compound & symmetry & case & functional & remark & result & measured \\
\hline
InNbO$_{4}$ & Cmmm & (010)-plane biaxial strain: +3.6% & PBE & - & average volume per atom 13 A^3/atom & unstrained InNbO4 (P2/c): volume 11.96 Å³/atom (diffraction) \\
cubic Li$_{3}$Bi & - & +2.4% biaxial strain in (001), no Poisson relaxation & PBE0@PBE & - & theoretical energy band gap 1.4 eV & unstrained Li3Bi (Fm-3m): band gap 0.7 eV (thermal gap) \\
B4 ZnO & - & -1% uniaxial deformation along [0001] & PBE & - & average strain perpendicular to the loading direction 0.320 % & - \\
Ti$_{8}$C$_{5}$ & R$\bar{3}$m & +1.5% biaxial strain in (0001), no Poisson relaxation & PET-OMAD-S (machine-learned potential) & - & strain energy 6.503 meV atom⁻¹; average in-plane stress (tensile positive) 5.580 GPa & - \\
α-quartz BeF$_{2}$ & P3$_{1}$21 & - & GW (G₀W₀@PBE) & - & theoretical energy band gap 12.9 eV & - \\
Ba4Hf2ZrTiO12 & I4mm & -1% uniaxial strain along [100] & PBE & doubtful & harmonic mean of the directional hole effective masses 1.250 m₀ & - \\
TaNbN$_{2}$ & Cm & +2.4% uniaxial deformation along [001] & PBEsol & - & average volume per atom 11 A^3/atom & - \\
Al$_{3}$PAsSb & Cm & - & PET-OMat-S (machine-learned potential) & - & formation energy per atom -0.4 eV/atom & - \\